Calculated properties

r2SCAN predicts that AlGa3SiO8 [Cm] has a me* of 0.35 mₑ.
HSE12 gives Cu2Sb-type MnAlGe [P4/nmm] (+2% biaxial strain in the (110) plane) a calculated band gap Eg of 0.00 eV. When unstrained MnAlGe (P4/nmm) is measured, the band gap is 0 eV (metallic, no gap).